Crystal  Space group  Case  experimental value  Theory  Remark  Atomic volume [Å^3/atom]
ordered Hg0.6Zn0.4Te  Cm, monoclinic  -  -  PBEsol  -  31.7
NiPtF6  R-3  -  volume = 12.00 Å³/atom (diffraction)  SevenNet-0 (machine-learned potential)  -  12.9
Cs3KRb2O6  Imm2, orthorhombic  biaxial ε_∥ = +1.2%, (001) plane  -  SevenNet-l3i5 (machine-learned potential)  -  25.8
SnSSe  Pm, monoclinic  -  -  rev-vdW-DF2  -  24.8
MoNi5Si6  P4mm, tetragonal  -  -  r²SCAN  -  11.9
Y4Sb3Bi  Cmmm  -  -  PET-OMat-S (machine-learned potential)  -  30.4
V3Re2Al  P4/mmm, tetragonal  -  -  r2SCAN+rVV10  -  13.9
MgCdPbHgSe4  I-4  at 3 GPa  -  r²SCAN  -  29.1
C6Al2Cl10N2S4  P-1, triclinic  1.5 GPa  C6Al2Cl10N2S4 (P-1) at ambient pressure: volume = 22.63 Å³/atom (293 K, diffraction)  MACE-MPA-0+D3(BJ) (machine-learned potential)  doubtful: it relaxed to a cell whose proportions differ from the given one's by over 8%  20.4
iron(II) niobate (FeNb2O6)  P42/mnm, tetragonal  -  FeNb2O6 (Pbcn): volume = 11.43 Å³/atom (diffraction)  r2SCAN+rVV10  -  11.4
Sb2SO6  Ccce, orthorhombic  -  -  PBEsol  -  12.4
HfTiCSi  Pm, monoclinic  biaxial ε_∥ = +3%, (100) plane  -  r²SCAN  -  14.7
MgZn2SeTe2  P3m1, trigonal  -  -  PBEsol  -  27.6
Sc3As2Se  P63/mmc, hexagonal  uniaxial [0001] strain of +3%  -  r²SCAN  -  21.0
BaCd3O4  Cmmm, orthorhombic  -  -  PBEsol  -  14.8
NbPtAg3Pd  C2/m, monoclinic  -  -  r²SCAN  -  16.4
chlorine azide (N3Cl)  Cmc21, orthorhombic  -  -  vdW-DF  -  18.8
Mg2NiCu3  R-3m  -  -  PET-OMat-S (machine-learned potential)  -  14.0
C8H9NOTe  P-1  at 1.5 GPa  -  rVV10  -  9.9
C30H15IN9  P1, triclinic  2 GPa  C30H15IN9 (P1) at ambient pressure: volume = 12.48 Å³/atom (293 K, diffraction)  rVV10  -  10.6
Nb3MoRu2  P4/mmm, tetragonal  uniaxial [001] strain of +1.5%  -  rVV10  -  16.7
TiTaO4  I-4m2  +1.6% biaxial strain in the (001) plane  -  MACE-MPA-0 (machine-learned potential)  -  12.7
LaAg5Se4  C2/m, monoclinic  biaxial ε_∥ = -1.6%, (100) plane  -  SG4  -  22.8
MgCd2Y3Au2Ag  Ama2, orthorhombic  -  -  PET-MAD-S 1.6 (machine-learned potential)  -  22.7